Calculated properties

B3LYP run on diamond (carbon) (remark: without LO-TO splitting) finished: top optical phonon = 1339 cm-1; vs observed: highest zone-centre phonon = 1332 cm⁻¹ (diamond, single crystal, T2g, Raman)
B3LYP run on Co2SiO4 [Pnma] finished: energy of formation = -2.15 eV/atom; vs observed: formation enthalpy = -1398.7 kJ/mol (orthorhombic, 298 K)
BLYP run on InCsTe2 [No. 15] finished: lattice constant a = 13.120 Å, lattice constant b = 13.121 Å, lattice constant c = 18.828 Å, cell angle β = 100.06 degrees
r²SCAN0 run on half-Heusler zirconium nickel stannide finished: elastic constant C33 = 276 GPa, elastic constant C44 = 81.4 GPa, elastic constant C66 = 81.4 GPa
HSEsol run on monoclinic copper germanium sulphide finished: theoretical least direct gap = 1.39 eV; vs observed: band gap = 1.59 eV (exciton photoluminescence)
BEEF-vdW run on CuAl2-type iron digermanide finished: lattice constant a = 5.954 Å, lattice constant c = 4.966 Å; vs observed: a = 5.9, c = 4.94 Å (tetragonal)
HSE run on CsTa3O12Se2 [No. 164] finished: theoretical least direct gap = 4.21 eV
r²SCAN+D3 run on chalcopyrite copper aluminum sulfide finished: volume = 18.1 Å³/atom; vs observed: volume = 18.38 Å³/atom (diffraction)
PBE0 run on chalcopyrite cadmium tin diarsenide finished: bulk modulus = 56 GPa
BLYP run on Mn2BaSb2 [No. 139] finished: longitudinal speed of sound = 3.10 km/s, transverse speed of sound = 1.65 km/s, Debye temperature = 175 K; vs observed: Debye temperature = 207 K (tetragonal ThCr2Si2-type, calorimetric, PPMS calorimetry)
BEEF-vdW run on wurtzite gallium(III) nitride [No. 186] finished: isotropic shear modulus = 104 GPa, isotropic Young's modulus = 258 GPa, isotropic Poisson's ratio = 0.238, elastic constant C11 = 317 GPa, elastic constant C12 = 106 GPa, elastic constant C13 = 72.2 GPa; vs observed: shear modulus = 121 GPa (hexagonal, Voigt average of measured single-crystal stiffnesses), Young's modulus = 308 GPa (single crystal), Poisson's ratio = 0.183 (298 K), C11 = 390 GPa (wurtzite, single crystal, bulk), C12 = 145 GPa (single crystal, 300 K), C13 = 106 GPa (single crystal, 300 K)
vdW-DF2 run on Ti2GeC MAX phase [P63/mmc] finished: elastic constant C33 = 247 GPa, elastic constant C44 = 88.8 GPa, elastic constant C66 = 86.7 GPa